[DFT-r2SCAN] MgCu2 (10-10) surface (P63/mmc, #194), 12.8 Å film: work function φ = 3.80 eV
[OFR2] Ag9Cu3Sn4 (Pm), neutral H interstitial, 32-atom cell, from the pure elements (remark: doubtful: it includes the strain energy of another functional's geometry): formation energy E_f = 0.58 eV
[DFT-r2SCAN] UFe2Si2 (100) surface (I4/mmm, #139), 3.9 Å film (remark: doubtful): surface formation energy = 1.91 J/m^2
[SOGGA] SrRh2Ga2 (100) surface (I4/mmm, #139), 6.5 Å film: calculated energy gap = 0.00 eV
[DFT-PBEsol] TiZn (P4/mmm), (101) surface, 13.5 Å film: calculated energy gap = 0.00 eV
[DFT-HSE06] Ti6Ga2N (P4/mmm): N(E) within ~0.4 eV of EF = 0.718 states/eV per atom
[DFT-r2SCAN] YZr4N4 (I4/m, #87): formation energy from the elements = -1.75 eV/atom
[DFT-PBEsol] HfTaNb (I4mm): atomic volume = 18.9 Å3/atom
[HSEsol] CrCu8 (I4/mmm, #139): N(E) within ~0.2 eV of EF = 0.224 states/eV per atom, spin polarisation of the electronic states near the Fermi level = -16.57 %, largest atomic spin magnetic moment = 3.799 Bohr magnetons
[mBEEF] PtPd4Cu3 (Pmma), neutral Pd-on-Pt antisite, 32-atom cell: N(E) within ~0.4 eV of EF = 0.854 states/eV per atom
[DFT-HSE06] SrPdZnSn2 (P4/nmm), (100) surface, 9.1 Å film: work function φ = 3.96 eV
[DFT-r2SCAN] Ag9Cu (110) surface (Pmmm, #47), 4.6 Å film: work function φ = 4.56 eV
[DFT-PBEsol] KIrF6, thin (11-20)-oriented layer, about 8 Å thick (on the ordered crystal's own axes): work function φ = 6.99 eV
[DFT-PBEsol] Si2GeSn (Pmm2, #25), neutral V_{Sn}, under +1.5% of biaxial strain in the (001) plane ({001} on the underlying tetragonal axes), 32-atom cell: average outward movement of the atoms coordinating the defect site = -0.422 Å, largest displacement of a host atom = 0.585 Å
[DFT-r2SCAN] Sr2As (I4/mmm, #139): cell parameter a = 4.843 Å, length of lattice vector c = 16.86 Å
[DFT-PBEsol] PtNi2Cu3 (010) surface (Cm, #8), 5.2 Å film: net magnetic moment μ = 0.19 Bohr magnetons per atom
[MVS] PtCuAl6 (Pmmm), neutral Cu vacancy, 32-atom cell: N(E) within ~0.4 eV of EF = 0.347 states/eV per atom
[DFT-PBEsol] CaIr4Si2 (001) surface (P42/mnm, #136), 7.6 Å film: work function φ = 4.69 eV
[DFT-r2SCAN] TiTa2VC3 (R3m), Si substituting for C (next to 3 Ta and 3 V), 1 in 12: substitution energy E_sub = 2.07 eV
[HSEsol] BaIn2Sb (P4mm): N(E) within ~0.4 eV of EF = 0.230 states/eV per atom
[DFT (LDA)] InGa3Al4As8 (C2, #5), neutral Al_{Ga} (site 1 of 2), 32-atom cell, from the pure elements (remark: doubtful: it includes the strain energy of another functional's geometry): formation energy E_f = -0.33 eV
[r²SCAN+SOC] Nb2W5 (R-3m, #166): N(E) within ~0.2 eV of EF = 0.384 states/eV per atom
[DFT-HSE06] LaVO4 (P21/c, #14), Gd_{V}, 1 in 4 (remark: doubtful): calculated width of the largest electronic gap close to EF = 2.045 eV [experiment: undoped LaVO4 (monoclinic monazite, P21/c): band gap 3.5 eV (powder)]
[DFT-HSE06] hexagonal La2O2S (P-3m1, #164), As_{S}, under +3% of biaxial strain in the (0001) plane, 25% As: calculated width of the largest electronic gap close to EF = 1.891 eV, calculated HOMO-LUMO energy gap ΔEHL = 0.705 eV, total spin magnetic moment of the cell = 1 Bohr magnetons, largest atomic spin magnetic moment = 0.348 Bohr magnetons
[DFT-HSE06] Ti3Ga (Pm-3n, #223), Ge_{Ga}, 1 in 8: N(E) within ~0.4 eV of EF = 0.936 states/eV per atom
[DFT-PBEsol] CaMg3F8 (Immm, #71): compression modulus = 88 GPa
[DFT-r2SCAN] Sc2CuC2 (C2/m): formation energy from the elements = -0.28 eV/atom
[DFT-HSE06] Ta3Nb3W2C4 (P3m1), Zr substituting for Ta (site 2 of 3), 1 in 12: N(E) within ~0.4 eV of EF = 0.280 states/eV per atom
[r²SCAN+SOC] Mg3IrCu2 (10-10) surface (P-3m1, #164), 3.8 Å film: surface formation energy = 1.24 J/m^2
[PET-OMat-S (machine-learned potential)] Ni2AuZn (Pmmn, #59): Voigt–Reuss–Hill shear modulus = 40.15 GPa, VRH Young's modulus = 110.8 GPa, ν_VRH = 0.380, longitudinal wave velocity of the polycrystalline aggregate = 4.173 km/s, transverse elastic wave velocity in the polycrystal = 1.837 km/s, Debye temperature derived from elastic moduli = 260.9 K
[r²SCAN+rVV10] Ca2IrRh3 (R-3m), Pt substituting for Ir, 1 in 4: N(E) within ~0.4 eV of EF = 0.942 states/eV per atom
[DFT-PBEsol] V11Pt (001) surface (Immm, #71), 12.4 Å film: surface formation energy = 3.11 J/m^2